{"compound": "LaCrGe₃", "space_group": "No. 194", "system": "spin-polarized, FM", "method": "DFT (LDA)", "remark": "doubtful: it includes the strain energy of another functional's geometry", "formation energy [eV per atom]": -0.48}
{"compound": "Ba2CaOsO6", "space_group": "Fm-3m", "system": "at 3 GPa", "method": "HSEsol", "magnetic moment [μB per atom]": 0.20}
{"compound": "Ge₂Sc₂Te₅", "space_group": "No. 164", "method": "PET-OMat-S (machine-learned potential)", "remark": "doubtful: it includes the strain energy of another functional's geometry", "formation energy [eV per atom]": -0.66}
{"compound": "AlPb₂TaO₆", "space_group": "No. 25", "method": "DFT-PBE", "hole mass (harmonic mean over directions) [m_e]": 0.507}
{"compound": "CeAsP", "space_group": "No. 129", "method": "MACE-MPA-0 (machine-learned potential)", "lowest optical phonon at the zone centre (negative if imaginary) [cm⁻¹]": -73.69}
{"compound": "ordered In₀.₅Al₀.₅Sb", "space_group": "No. 156", "system": "-1% biaxial strain parallel to (0001)", "method": "RPBE", "volume [Å³ per atom]": 33.9}
{"compound": "PbSiN₂", "space_group": "No. 156", "system": "-0.5% biaxial strain parallel to (0001)", "method": "PBE+D3(BJ)", "strain normal to the (0001) plane [%]": 0.032}
{"compound": "NaMg₁₄Nb", "space_group": "No. 187", "system": "-1.5% biaxial strain parallel to (112̄0)", "method": "PET-OMAD-S (machine-learned potential)", "volume [Å³ per atom]": 21.6}
{"compound": "Na₂PtH₆", "space_group": "No. 225", "method": "GW (G0W0 from PBE)", "calculated band gap [eV]": 5.68}
{"compound": "Co₂HfWO₈", "space_group": "No. 38", "method": "DFT-PBEsol", "remark": "not the ground state", "magnetic moment [μB per atom]": 0.67}
{"compound": "rock salt BaS", "method": "PBEsol0", "calculated smallest direct gap [eV]": 4.080, "experiment": "smallest direct gap = 3.94 eV (NaCl structure, 2 K, at X)"}
{"compound": "SnWO₅", "space_group": "No. 6", "method": "PBE0@PBE", "calculated smallest direct gap [eV]": 3.366}
{"compound": "TiSiP₂I₂", "space_group": "No. 6", "system": "P = 1 GPa", "method": "r2SCAN+D3(BJ)", "volume [Å³ per atom]": 25.0}
{"compound": "ordered CuZnAs₀.₂₅P₀.₇₅", "space_group": "No. 215", "method": "DFT-PBE", "lowest optical phonon at the zone centre (negative if imaginary) [cm⁻¹]": 15.20}
{"compound": "Rb₂NiF₆", "space_group": "No. 225", "system": "+3% biaxial strain in (001), no Poisson relaxation", "method": "DFT-PBEsol", "calculated smallest direct gap [eV]": 1.730}
{"compound": "Ti₃WSi₈", "space_group": "No. 38", "system": "[100] axis strained uniaxially by +2%", "method": "DFT (r2SCAN)", "calculated band gap [eV]": 0.00}
{"compound": "β-KBiS₂", "method": "PET-MAD-S 1.6+D3(BJ) (machine-learned potential)", "formation energy [eV per atom]": -1.04}
{"compound": "Sc₂FeAlO₆", "space_group": "No. 12", "method": "DFT-PBE", "remark": "doubtful: it includes the strain energy of another functional's geometry", "formation energy [eV per atom]": -2.40}
{"compound": "SnTe", "space_group": "No. 62", "method": "DFT (r2SCAN)", "remark": "doubtful: it includes the strain energy of another functional's geometry", "formation energy [eV per atom]": -0.24, "experiment": "SnTe (Fm-3m): formation enthalpy = -61.9 kJ/mol (298.15 K)"}
{"compound": "Pb₂SiN₄", "space_group": "No. 6", "method": "DFT (LDA)", "density [g/cm³]": 8.477, "mean distance to the nearest neighbour [Å]": 1.947, "lattice constant a [Å]": 7.497, "lattice constant b [Å]": 3.236, "lattice constant c [Å]": 8.827, "β of the conventional cell [°]": 114.2}
{"compound": "TiOF2", "space_group": "P4/mmm", "method": "DFT-PBE", "remark": "doubtful", "hole mass (harmonic mean over directions) [m_e]": 0.880}
{"compound": "6H-SiC", "space_group": "P63mc", "system": "started as P63mc", "method": "DFT (LDA)", "volume [Å³ per atom]": 10.2, "experiment": "volume = 10.36 Å³/atom (6-layer polytype, diffraction)"}
{"compound": "Hg3STe2", "space_group": "P3m1", "method": "DFT-PBEsol", "density [g/cm³]": 7.823, "mean distance to the nearest neighbour [Å]": 2.685, "lattice constant a [Å]": 4.463, "mean distance from the Hg site to its 4 nearest neighbours [Å]": 2.738}
{"compound": "TaWMo", "space_group": "No. 42", "system": "+1.6% biaxial strain parallel to (001)", "method": "DFT (LDA)", "volume [Å³ per atom]": 16.1}